Simulation summary

Experimentally, Co2Si (Pnma) has a volume of 10.89 Å³/atom (diffraction). DFT (PBEsol) gives dicobalt silicide (Co₂Si) in Fm3̄m, cubic an atomic volume of 11.8 Å³/atom.
HSE12 predicts that AlGaMgSeS₂Te in P1, triclinic (+1.6% biaxial strain in the (001) plane) has an atomic volume of 25.8 Å³/atom.
MS1 gives ordered Nb₀.₅Ta₀.₅Al in Cmmm, orthorhombic an atomic volume of 16.5 Å³/atom.
r2SCAN meta-GGA gives Cd₃S₂Se in P4̄m2, tetragonal an atomic volume of 26.5 Å³/atom.
r2SCAN+SOC gives Cd₂AsI in I4̄2d, tetragonal an atomic volume of 34.0 Å³/atom.
r2SCAN meta-GGA predicts that ordered In₀.₂₅Ga₀.₇₅As in Pmm2, orthorhombic (-1% biaxial strain in the (010) plane) has an atomic volume of 23.8 Å³/atom.
optB88-vdW predicts that In₄SbBi₃ in P4̄3m, cubic has an atomic volume of 39.9 Å³/atom.
N12 gives AlCuI₄ in I4̄, tetragonal (remark: doubtful: it relaxed to a cell whose proportions differ from the given one's by over 8%) an atomic volume of 40.6 Å³/atom.
BEEF-vdW predicts that Pt₂ZrHfS₆Se₂ in Cm, monoclinic has an atomic volume of 23.9 Å³/atom.
SevenNet-l3i5+D3(BJ) (machine-learned potential) predicts that ordered InTe₀.₅Se₀.₅ in P1, triclinic has an atomic volume of 29.0 Å³/atom.
LAK predicts that vacancy-ordered double perovskite Cs2HfBr6 in Fm-3m has an atomic volume of 36.0 Å³/atom.
r2SCAN0 predicts that CdAuLaSb₂ in P3m1, trigonal has an atomic volume of 29.5 Å³/atom.